| compound | space group | case | expt. | method | remark | result |
|---|---|---|---|---|---|---|
| Ca2Rh3O8 | R-3m | - | - | r2SCAN | - | ρ 5.19 g/cm3; energy relative to the most stable decomposition products 34 meV per atom; crystal binding energy relative to isolated atoms 4.99 eV per atom; DOS at the Fermi level 0.26 per eV per atom |
| LiY2CuSe4 | R3m | - | - | HSE06 | - | theoretical band gap Eg 1.95 eV |
| PdPtSi | P4/nmm | NM calculation | - | r2SCAN | - | theoretical band gap Eg 0.00 eV |
| Ba2YFe3O8 | P4/mmm | - | - | r2SCAN | - | E_f -2.54 eV per atom |
| Sr4ZrRu3O12 | P21/c | - | - | r2SCAN | - | ρ 6.19 g/cm3; energy relative to the most stable decomposition products 0 meV per atom; crystal binding energy relative to isolated atoms 5.73 eV per atom |
| BaZnO2 | C2/c | no spin | BaZnO2 (P3121): volume 16.84 Å³/atom (diffraction) | r²SCAN+U | - | V/N 16.6 A^3/atom |
| cubic perovskite cesium calcium fluoride | Pm-3m | - | shear modulus 30.6 GPa (Voigt average of measured elastic constants) | r²SCAN+rVV10 | - | shear modulus 32 GPa; elastic modulus 81 GPa |
| LaLu(BO3)2 | R-3 | - | - | HSE06 | - | net magnetic moment μ 0.00 μ_B/atom |
| Al17Mo4S32 | P-42m | - | - | r2SCAN | - | theoretical minimum vertical gap between the valence and conduction bands 0.41 eV |
| GdU4N5 | P21/m | - | - | r2SCAN | the magnetic order is undecided | maximum on-site magnetic moment 6.92 Bohr magnetons; μ0M 0.00 T; modulus of the electron spin polarization P(EF) 0.0 %; energy of the lowest non-ferromagnetic order relative to the ferromagnetic state -3 meV per magnetic atom |
| Nb2I5Cl | P-1 | - | - | r²SCAN+rVV10 | - | E_f -0.79 eV per atom |
| ytterbium arsenate | Cmcm | - | - | PBEsol with Hubbard-I f levels | - | theoretical Eg in the Hubbard-I limit (zero or 4f-level-limited) 4.1 eV |